Calculations on monoclinic In2BNSb2 (Cm) with HSE yield a cell volume per atom of 21.7 A^3/atom.

With HSE, we obtain for rhombohedral NiPt (R-3m) a cell volume per atom of 13.6 A^3/atom.

Calculations on orthorhombic ordered In0.5Al0.5P0.5Sb0.5 (Pmm2) (under 6 GPa pressure) with r²SCAN+D4 yield a cell volume per atom of 24.9 A^3/atom.

With GGA-PBEsol, we obtain for orthorhombic VNi5 (Cmmm) a cell volume per atom of 10.6 A^3/atom.

Calculations on rhombohedral ordered CdSe0.2Te0.8 (R3m) (under biaxial strain of -2% in the (0001) plane) with PET-OMat-S (machine-learned potential) yield a cell volume per atom of 34.2 A^3/atom.

Calculations on trigonal AgCu3Al2 (P3m1) with PET-OMat-S (machine-learned potential) yield a cell volume per atom of 14.1 A^3/atom.

Calculations on PdGa3 (Cmcm) with PET-OMat-S (machine-learned potential) yield a cell volume per atom of 17.9 A^3/atom.

Calculations on orthorhombic RuNO2F6 (Cmmm) (under 1.5 GPa pressure) with SevenNet-0+D3(BJ) (machine-learned potential) yield a cell volume per atom of 13.0 A^3/atom.

With r²SCAN, we obtain for hexagonal SrLiBi (P6_3/mmc) a cell volume per atom of 29.6 A^3/atom.

Calculations on tetragonal ZrPtPdZn (I-4m2) with optB88-vdW yield a cell volume per atom of 16.5 A^3/atom.

With PET-OMat-S (machine-learned potential), we obtain for L10 VPt (-1% uniaxial deformation along [001]) a cell volume per atom of 14.2 A^3/atom. In the lab, unstrained VPt (P4/mmm) shows a volume of 14.08 Å³/atom (diffraction).

Calculations on orthorhombic Rb2Na2HfTe4 (C222) with rev-vdW-DF2 yield a cell volume per atom of 41.2 A^3/atom.

With HSE, we obtain for orthorhombic NiBiSe (Pmn2_1) a cell volume per atom of 20.4 A^3/atom.

With HSE, we obtain for orthorhombic Ba2Pt3Ga (Pmm2) a cell volume per atom of 26.2 A^3/atom.

Calculations on tetragonal SrMgSb (I4/mmm) with SOGGA yield a cell volume per atom of 28.6 A^3/atom.

Calculations on MgCdS2 (Pmmn) with PET-OMat-S (machine-learned potential) yield a cell volume per atom of 19.4 A^3/atom.

Calculations on hexagonal YRh3Al2 (P6/mmm) with optB88-vdW yield a cell volume per atom of 17.1 A^3/atom.

With GGA-PBEsol, we obtain for rhombohedral Ca2Pt3Sn (R-3m) a cell volume per atom of 19.5 A^3/atom.

Calculations on InHgBi2Sb2 (Pm) with PET-OMat-S (machine-learned potential) yield a cell volume per atom of 32.5 A^3/atom.

With SOGGA, we obtain for cubic ScZrRuPt (F-43m) (under biaxial strain of -1% in the (001) plane) a cell volume per atom of 17.0 A^3/atom.

Calculations on monoclinic La3Y3Bi3Te2Se (Cm) (under 1 GPa pressure) with r²SCAN yield a cell volume per atom of 31.5 A^3/atom.

With r²SCAN, we obtain for hexagonal CsVCl3 (P63/mmc) (remark: not the ground state) a cell volume per atom of 28.3 A^3/atom. In experiments on it, the volume is 26.79 Å³/atom (diffraction).

With MACE-MPA-0 (machine-learned potential), we obtain for trigonal ScInAl2O6 (P-3m1) a cell volume per atom of 10.9 A^3/atom.

With OFR2, we obtain for spinel TiS2 a cell volume per atom of 19.0 A^3/atom. When TiS2 (C2/m) is measured, the volume is 39.12 Å³/atom (diffraction).

With PET-OMat-S (machine-learned potential), we obtain for tetragonal VP (I4_1md) a cell volume per atom of 13.3 A^3/atom. In experiments on VP (P63/mmc), the volume is 13.62 Å³/atom (diffraction).

With GGA-PBEsol, we obtain for cubic ScAgZn2 (F-43m) a cell volume per atom of 16.2 A^3/atom.

With TM, we obtain for La2O (P4/mmm) a cell volume per atom of 22.7 A^3/atom.

With HSE03, we obtain for NbZr3CN3 (Pmm2) a cell volume per atom of 11.7 A^3/atom.

Calculations on cooperite (PtS) with PET-OMat-S (machine-learned potential) yield a cell volume per atom of 19.0 A^3/atom. When it is measured, the volume is 18.36 Å³/atom (diffraction).

With r²SCAN, we obtain for hexagonal BaAuO2 (P6_3/mmc) a cell volume per atom of 23.3 A^3/atom.

Calculations on Rb2LaBiS4 (P2/m) (at 4 GPa) with PET-OMat-S (machine-learned potential) yield a cell volume per atom of 27.7 A^3/atom.

Calculations on CdHgSe2 (P-4m2) (at 8 GPa) with GGA-PBEsol yield a cell volume per atom of 25.4 A^3/atom.